{"compound": "Cu2ZnSnS4", "space_group": "I-4", "system": "-4.5% uniaxial strain along [001]", "method": "r²SCAN", "remark": "without LO-TO splitting", "top zone-centre optical mode [cm^-1]": 345, "measured": "unstrained Cu2ZnSnS4 (I-4): highest zone-centre phonon = 352 cm⁻¹ (single crystal, polarised Raman scattering)"}
{"compound": "Ti3Ni2Ga", "space_group": "P4/mmm", "system": "on the lattice of Sc3Ni2Ga", "method": "BEEF-vdW", "N(E) within ~0.2 eV of EF [states/eV per atom]": 1.242, "spin polarization P close to the Fermi level [%]": 12.44, "largest local magnetic moment (spin contribution) [μ_B]": 0.612}